Simulation summary

## Sr3LaC2N4F5 [Cm, No. 8]
r2SCAN+rVV10 results
bulk modulus B: 86 GPa

## Ge3Si13 [P1, No. 1], (10-1) face
DFT (r2SCAN) results
remark: may be polar
surface energy γ: 1.6 J/m²

## cubic MoF6
HSE06+D3 results
E_form: -2.4 eV/atom

## tetradymite-type Sb2Te2Se
vdW-DF3-opt2 results
E_form: -0.2 eV/atom

## Ca4ZnO5 [R-3m]
a hybrid's calculation of manganese's light (HSE06 ΔSCF on r2SCAN+U's structure, scaled to measurement) results
luminescence energy of divalent manganese: 1.664 eV

## terbium palladium germanide Tb2PdGe2 [C2/m, No. 12]
DFT (r2SCAN) results
bulk modulus B: 99 GPa

## wurtzite BeS
DFT (r2SCAN) results
E_form: -1.2 eV/atom
measured: BeS (zincblende, F-43m): formation enthalpy = -56 kcal/mol (298.15 K, solution calorimetry)

## monoclinic NbTe2 [C2/m], scheme: MBD-FI, parts: layers
HSE06 without dispersion (on r2SCAN+rVV10's structures) results
HSE06 exfoliation energy without dispersion correction: 5.9 meV/Å^2

## scandium nickel germanide Sc2Ni2Ge3 [Cmcm, No. 63]
DFT (r2SCAN) results
specific surface energy of the easiest face in its most favourable termination: 0.74 J/m²
work function Φ for the most stable facet and termination: 4.29 eV

## AgCuZnGeTe4 [I-4]
r2SCAN+rVV10 results
V/N: 28 Å3/atom

## intermetallic FeCo3Al2 [P4/mmm, No. 123], (001) face
RPBE results
surface energy γ: 2.3 J/m²

## HfSnSe [P4/nmm]
DFT (r2SCAN) results
E_form: -0.8 eV/atom

## TaBaO2N [P4/mmm, No. 123], (211) face
r2SCAN+rVV10 results
surface energy γ: 1.4 J/m²

## ScNi6Ge4 [R-3m]
DFT (r2SCAN) results
E_form: -0.4 eV/atom

## molybdenum aluminum carbide Mo3Al2C [P4132, No. 213]
DFT (r2SCAN) results
shear modulus μ: 91 GPa
elastic modulus: 240 GPa

## Ti2Ge3Si [C2221, No. 20], compare: mixture
RPBE against the same mixture relaxed again results
ΔE_RPBE vs. competing-phase mixture: 46 meV per atom

## SbAsO4 [P21/m]
DD-RSH-CAM with spin-orbit coupling results
calculated DD-RSH-CAM direct–fundamental gap difference E_g,dir − E_g: 0.25 eV

## BiPtSe [P213]
r2SCAN+rVV10 results
calculated density: 11.80 g/cm3
decomposition energy ΔE_d (compound minus competing phases): -32 meV per atom
cohesive energy per atom: 4.15 eV/atom
density of states at the Fermi level: 0.46 per eV per atom

## scandium telluride Sc5Te2 [Cmcm, No. 63]
r2SCAN+rVV10 results
remark: the magnetic order is undecided
net magnetic moment μ: 0.2 μB per atom

## scandium aluminum nitride Sc4AlN3 [P63/mmc, No. 194]
DFT (r2SCAN) results
lowest antisite pair formation energy: 2.31 eV

## intermetallic NiBi3 [Pnma, No. 62]
r2SCAN+rVV10 results
remark: another defect is cheaper
lowest antisite pair formation energy: 3.23 eV

## CoSrGe2O6 [C2/c, No. 15]
DFT (r2SCAN) results
bulk modulus B: 111 GPa

## L12 PtCo3, (110) face
DFT (r2SCAN) results
E_vac − E_F: 4.6 eV

## α-AlAsO4
hybrid DFT (HSE06) results
calculated lowest direct bandgap: 6.34 eV

## double perovskite YBa2SbO6 [Fm-3m, No. 225]
evGW0 from r2SCAN results
minimum direct band gap (evGW0): 6.69 eV

## Ga2Te3 [Imm2]
DFT (r2SCAN) results
net magnetic moment μ: 0.0 μB per atom

## TiGe [Pnma]
DFT-LDA results
calculated density: 6.59 g/cm3
decomposition energy ΔE_d (compound minus competing phases): 25 meV per atom
density of states at the Fermi level: 0.22 per eV per atom
measured: TiGe (orthorhombic, Pmm2): density = 5.86 g/cm³

## Rb2SiSb2 [Ibam]
r2SCANh results
E_form: -0.4 eV/atom

## FeSbS [P21/c]
r2SCAN+rVV10 results
V/N: 16 Å3/atom
measured: volume = 16.63 Å³/atom (diffraction)

## hafnium aluminum oxide Hf3AlO [Cmcm, No. 63], (130) face, slab: large
BEEF-vdW, on RPBE's structures results
H adsorption energy (BEEF-vdW): -1.13 eV

## Cu2SiSe2S [Cmc21, No. 36]
DFT (r2SCAN) results
bulk modulus B: 77 GPa

## MgNa2SiO4 [Pc, No. 7], (100) face
DFT (r2SCAN) results
surface energy γ: 1.0 J/m²